With optB88-vdW, we obtain for ZrHfSr2O6 (#25) (remark: doubtful) a volume of 14.3 Å³/atom.

Calculations on Hf3ZrTi2N6 (Pm) (+1.5% biaxial strain in the (001) plane) with GGA-PBE yield a volume of 11.3 Å³/atom.

Calculations on hexagonal-diamond Ge (P63/mmc) (-0.75% uniaxial strain along [11-20]) with GFN1-xTB (tight binding) yield a volume of 24.3 Å³/atom. In experiments on unstrained Ge (Fd-3m), the volume is 22.63 Å³/atom (diffraction).

Calculations on ordered AlAs0.5Sb0.5 (#156) with r2SCAN meta-GGA yield a volume of 26.1 Å³/atom.

With PET-OMat-S (machine-learned potential), we obtain for In6Se7 (#11) (at 6 GPa) a volume of 23.8 Å³/atom. As measured, In6Se7 (P21) at ambient pressure has a volume of 25.55 Å³/atom (diffraction).

Calculations on FeMgPbH6 (#216) (at 12 GPa) with MACE-MPA-0 (machine-learned potential) yield a volume of 7.9 Å³/atom.

With PET-OMat-S (machine-learned potential), we obtain for ZnB4Ge (#47) (at 6 GPa) a volume of 9.4 Å³/atom.

Calculations on zinc blende ZnO with r2SCAN+D3(BJ) yield a volume of 11.6 Å³/atom. Measurements on ZnO (P63mc) find a volume of 11.90 Å³/atom (298 K, diffraction).

Calculations on ordered Hf0.75Zr0.25O2 (#25) ((100) biaxial strain, ε = +0.8%) with GGA-PBEsol yield a volume of 11.0 Å³/atom.

Calculations on CdSe (Fm-3m) with DFT-LDA yield a volume of 21.7 Å³/atom. Experiment gives CdSe (P63mc) a volume of 28.05 Å³/atom (diffraction).

With GGA-PBEsol, we obtain for ordered Hf0.75Ti0.25N (#221) ((001) biaxial strain, ε = +3%) a volume of 11.4 Å³/atom.

Calculations on InGaAl4N6 (P3m1) (at 10 GPa) with GGA-PBEsol yield a volume of 10.9 Å³/atom.